Computed values

AgCu$_{3}$Ti$_{2}$ in P3m1, no. 156 | SevenNet-0 (machine-learned potential) | Voigt–Reuss–Hill shear modulus 10.44 GPa | Young's modulus E in the Hill approximation 30.31 GPa | elastic constant C$_{11}$ 129.8 GPa | elastic constant C$_{12}$ 127.7 GPa | elastic constant C$_{13}$ 80.13 GPa | elastic constant C$_{33}$ 131.2 GPa
zinc-blende GeSi | Tersoff (force field) | Voigt–Reuss–Hill shear modulus 56.96 GPa | Young's modulus E in the Hill approximation 140.1 GPa | elastic constant C$_{11}$ 142.5 GPa | elastic constant C$_{12}$ 58.19 GPa | elastic constant C$_{44}$ 69.68 GPa
rutile-type O$_{2}$Si | PBE | Voigt–Reuss–Hill shear modulus 201.6 GPa | Young's modulus E in the Hill approximation 484.3 GPa | elastic constant C$_{11}$ 391.5 GPa | elastic constant C$_{12}$ 164.4 GPa | elastic constant C$_{13}$ 176.3 GPa; vs observed: shear modulus = 220 GPa (stishovite), Young's modulus = 536.16 GPa (stishovite, 298 K, isotropic aggregate average from single-crystal elastic constants), C11 = 453 GPa (stishovite (rutile structure), 298 K), C12 = 211 GPa (stishovite (rutile structure), 298 K), C13 = 204 GPa (stishovite, Brillouin scattering)
Sr2Mn2SiGe in Pmm2 | PET-OMat-S (machine-learned potential) | Voigt–Reuss–Hill shear modulus 18.12 GPa | Young's modulus E in the Hill approximation 46.69 GPa
BaCd2Sb2 in P-3m1 | PBE | Voigt–Reuss–Hill shear modulus 14.67 GPa | Young's modulus E in the Hill approximation 39.37 GPa | elastic constant C$_{11}$ 75.20 GPa | elastic constant C$_{12}$ 26.52 GPa | elastic constant C$_{13}$ 25.96 GPa | elastic constant C$_{33}$ 66.85 GPa
Mg$_{2}$SSe in P3m1, no. 156 | PET-MAD-S 1.6 (machine-learned potential) | Voigt–Reuss–Hill shear modulus 18.58 GPa | Young's modulus E in the Hill approximation 49.79 GPa | elastic constant C$_{11}$ 79.36 GPa | elastic constant C$_{12}$ 42.42 GPa | elastic constant C$_{13}$ 34.15 GPa | elastic constant C$_{33}$ 86.42 GPa
In5P2As3 in R3m | PET-OMat-S (machine-learned potential) | Voigt–Reuss–Hill shear modulus 28.14 GPa | Young's modulus E in the Hill approximation 71.42 GPa | elastic constant C$_{11}$ 94.48 GPa | elastic constant C$_{12}$ 32.57 GPa | elastic constant C$_{13}$ 27.01 GPa | elastic constant C$_{33}$ 102.2 GPa
AsBrCaCd in P$\bar{6}$m2, no. 187 | PBEsol (remark: doubtful) | Voigt–Reuss–Hill shear modulus 10.46 GPa | Young's modulus E in the Hill approximation 28.85 GPa | elastic constant C$_{11}$ 59.97 GPa | elastic constant C$_{12}$ 50.52 GPa | elastic constant C$_{13}$ 11.22 GPa | elastic constant C$_{33}$ 89.81 GPa
CrN$_{3}$TiZr in Imm2, no. 44 | SevenNet-0 (machine-learned potential) | Voigt–Reuss–Hill shear modulus 93.81 GPa | Young's modulus E in the Hill approximation 251.5 GPa | ν$_{VRH}$ 0.341 | longitudinal sound velocity v$_{l}$ (polycrystalline) 7.916 km s⁻¹ | v$_{t}$ (polycrystal) 3.892 km s⁻¹ | θ$_{D}$ from elastic constants 595.8 K
KLuF4 in R-3m | PBEsol | Voigt–Reuss–Hill shear modulus 32.29 GPa | Young's modulus E in the Hill approximation 82.25 GPa | elastic constant C$_{11}$ 116.5 GPa | elastic constant C$_{12}$ 53.69 GPa | elastic constant C$_{13}$ 32.80 GPa | elastic constant C$_{33}$ 86.09 GPa
C$_{4}$Ti$_{3}$V in Pm$\bar{3}$m, no. 221 | SevenNet-0 (machine-learned potential) | Voigt–Reuss–Hill shear modulus 150.1 GPa | Young's modulus E in the Hill approximation 388.7 GPa | elastic constant C$_{11}$ 597.6 GPa | elastic constant C$_{12}$ 174.4 GPa | elastic constant C$_{44}$ 118.9 GPa | ν$_{VRH}$ 0.295
GaAs in R-3m | PBEsol | Voigt–Reuss–Hill shear modulus 40.57 GPa | Young's modulus E in the Hill approximation 100.5 GPa | elastic constant C$_{11}$ 121.4 GPa | elastic constant C$_{12}$ 37.54 GPa | elastic constant C$_{13}$ 28.68 GPa | elastic constant C$_{33}$ 145.9 GPa; vs observed: GaAs (F-43m): Young's modulus = 117 GPa; GaAs (phase not stated): shear modulus = 46.6 GPa (isotropic average)
MnZnO2 in Cm | PET-OMat-S (machine-learned potential) (remark: doubtful) | Voigt–Reuss–Hill shear modulus 32.58 GPa | Young's modulus E in the Hill approximation 89.16 GPa | highest zone-center phonon frequency of the computed cell 501.4 cm-1 | ν$_{VRH}$ 0.368 | longitudinal sound velocity v$_{l}$ (polycrystalline) 5.728 km s⁻¹ | v$_{t}$ (polycrystal) 2.617 km s⁻¹
2H-AlCuO$_{2}$ in P6$_{3}$/mmc, no. 194 | PBEsol | Voigt–Reuss–Hill shear modulus 83.11 GPa | Young's modulus E in the Hill approximation 216.4 GPa | elastic constant C$_{11}$ 300.4 GPa | elastic constant C$_{12}$ 77.24 GPa | elastic constant C$_{13}$ 94.60 GPa
GeSiTa$_{2}$ in Immm, no. 71 | PET-OMAD-S (machine-learned potential) | Voigt–Reuss–Hill shear modulus 62.96 GPa | Young's modulus E in the Hill approximation 168.9 GPa | ν$_{VRH}$ 0.341 | longitudinal sound velocity v$_{l}$ (polycrystalline) 4.656 km s⁻¹ | v$_{t}$ (polycrystal) 2.285 km s⁻¹ | θ$_{D}$ from elastic constants 303.6 K
cubic antiperovskite NPSr$_{3}$ | PBEsol | Voigt–Reuss–Hill shear modulus 42.60 GPa | Young's modulus E in the Hill approximation 101.0 GPa | elastic constant C$_{11}$ 128.7 GPa | elastic constant C$_{12}$ 16.15 GPa | elastic constant C$_{44}$ 35.31 GPa
MgO | PBEsol | Voigt–Reuss–Hill shear modulus 127.5 GPa | Young's modulus E in the Hill approximation 302.8 GPa | ν$_{VRH}$ 0.187 | longitudinal sound velocity v$_{l}$ (polycrystalline) 9.607 km s⁻¹ | v$_{t}$ (polycrystal) 5.962 km s⁻¹ | θ$_{D}$ from elastic constants 929.7 K; vs observed: shear modulus = 130.3 GPa (cubic), Young's modulus = 300 GPa (298 K), Poisson's ratio = 0.18 (295 K, Voigt-Reuss-Hill average of measured elastic constants), longitudinal speed of sound = 9.32 km/s (293 K), transverse speed of sound = 6.05 km/s (Voigt-Reuss-Hill average of measured elastic constants), Debye temperature = 936 K (298 K, from elastic constants)
F$_{6}$Li$_{2}$Ti in P4$_{2}$/mnm, no. 136, at the lattice parameters of Li$_{2}$MnF$_{6}$ | PET-OMat-S+D3(BJ) (machine-learned potential) | Voigt–Reuss–Hill shear modulus 33.35 GPa | Young's modulus E in the Hill approximation 85.59 GPa | elastic constant C$_{11}$ 97.84 GPa | elastic constant C$_{12}$ 64.25 GPa | elastic constant C$_{13}$ 38.28 GPa | elastic constant C$_{33}$ 115.0 GPa
β-GaNaO$_{2}$ | PBEsol | Voigt–Reuss–Hill shear modulus 32.86 GPa | Young's modulus E in the Hill approximation 86.44 GPa | ν$_{VRH}$ 0.315 | longitudinal sound velocity v$_{l}$ (polycrystalline) 5.570 km s⁻¹ | v$_{t}$ (polycrystal) 2.894 km s⁻¹
Al$_{4}$CdO$_{8}$Zn in F$\bar{4}$3m, no. 216 | PBEsol | Voigt–Reuss–Hill shear modulus 81.89 GPa | Young's modulus E in the Hill approximation 215.4 GPa | elastic constant C$_{11}$ 262.0 GPa | elastic constant C$_{12}$ 160.2 GPa | elastic constant C$_{44}$ 112.7 GPa
C$_{2}$NbV in Fd$\bar{3}$m, no. 227 | PET-OMat-S (machine-learned potential) | Voigt–Reuss–Hill shear modulus 171.7 GPa | Young's modulus E in the Hill approximation 427.1 GPa | highest zone-center phonon frequency of the computed cell 662.1 cm-1 | ΔE relative to the R$\bar{3}$m configuration 0.594 meV/atom | ν$_{VRH}$ 0.244 | longitudinal sound velocity v$_{l}$ (polycrystalline) 8.634 km s⁻¹
cubic Br$_{3}$CsPb | PET-OMAD-S+D3(BJ) (machine-learned potential) | Voigt–Reuss–Hill shear modulus 8.51 GPa | Young's modulus E in the Hill approximation 22.78 GPa | elastic constant C$_{11}$ 59.48 GPa | elastic constant C$_{12}$ 5.55 GPa | elastic constant C$_{44}$ 2.89 GPa | ν$_{VRH}$ 0.339; vs observed: C44 = 2.45 GPa (at 420 K, by inelastic neutron scattering, on a single crystal); Br3CsPb (Pnma): Young's modulus = 15.8 GPa
YSb in F-43m | PET-OMat-S (machine-learned potential) | Voigt–Reuss–Hill shear modulus 2.40 GPa | Young's modulus E in the Hill approximation 7.04 GPa | total energy with respect to the NaCl-type structure 537.1 meV/atom | ν$_{VRH}$ 0.468 | longitudinal sound velocity v$_{l}$ (polycrystalline) 3.078 km s⁻¹ | v$_{t}$ (polycrystal) 0.760 km s⁻¹
Ga$_{2}$InSb$_{3}$ in P3m1, no. 156 | r²SCAN | Voigt–Reuss–Hill shear modulus 28.15 GPa | Young's modulus E in the Hill approximation 70.87 GPa | elastic constant C$_{11}$ 89.56 GPa | elastic constant C$_{12}$ 30.54 GPa | elastic constant C$_{13}$ 25.77 GPa | elastic constant C$_{33}$ 97.79 GPa